RbUF5 (P21/c): theory against experiment

Volume: lab: 16.43 Å³/atom (295 K, diffraction) | calculated: r2SCAN+U 16.39 Å³/atom